Simulation summary

According to r²SCAN, Ba$_{24}$W$_6$TcSbO$_{48}$ (Fm$\bar{3}$m, No. 225) has a volume of 17.4 Å³/atom.

According to r2SCAN+rVV10, Zn$_3$BeS$_4$ (zinc beryllium sulfide) (I$\bar{4}$2m, No. 121) has a volume of 18.0 Å³/atom.

According to r2SCAN+rVV10, intermetallic BaPd$_4$Bi$_{12}$ (Im$\bar{3}$, No. 204) has a volume of 28.7 Å³/atom.

According to r²SCAN, LaZnC (lanthanum zinc carbide) (C2/m, No. 12) has a volume of 20.4 Å³/atom.

According to r2SCAN+rVV10, BiIn$_3$Te$_2$ (bismuth indium telluride) (I4/mmm, No. 139) has a volume of 29.9 Å³/atom.

According to r2SCAN+rVV10, LiInTeSe (I2$_1$2$_1$2$_1$, No. 24) has a volume of 29.1 Å³/atom.

According to r²SCAN, Ag3In3Al (R-3) has a volume of 21.8 Å³/atom.

According to r²SCAN, ζ-Nb$_4$C$_3$ has a volume of 12.5 Å³/atom.

According to HSE, DyTiO$_3$Cl (C2/m, No. 12) has a volume of 14.9 Å³/atom.

At the r²SCAN level, Ti(SeO3)2 (P21/c) shows a volume of 14.1 Å³/atom. In experiments on Ti(SeO3)2 (P21/c), the volume is 13.75 Å³/atom (diffraction).

According to r2SCAN+rVV10, Sc$_3$PdAl$_3$Si$_2$ (scandium palladium aluminum silicide) (P$\bar{6}$2m, No. 189) has a volume of 17.0 Å³/atom.

According to r2SCAN+rVV10, TaNb (Cmmm) has a volume of 17.9 Å³/atom.

At the r²SCAN level, Ba$_2$RuO$_3$ (barium ruthenium oxide) (Immm, No. 71) shows a volume of 17.6 Å³/atom.

At the r²SCAN level, Ca$_4$Zr$_4$Ge$_7$SiO$_{28}$ (P1, No. 1) shows a volume of 13.3 Å³/atom.

At the DFT-LDA level, Sc$_6$N$_5$ (scandium nitride) (C2/m, No. 12) shows a volume of 12.0 Å³/atom.

At the r²SCAN level, CaAu4Cd2 (I4/mmm) shows a volume of 20.3 Å³/atom.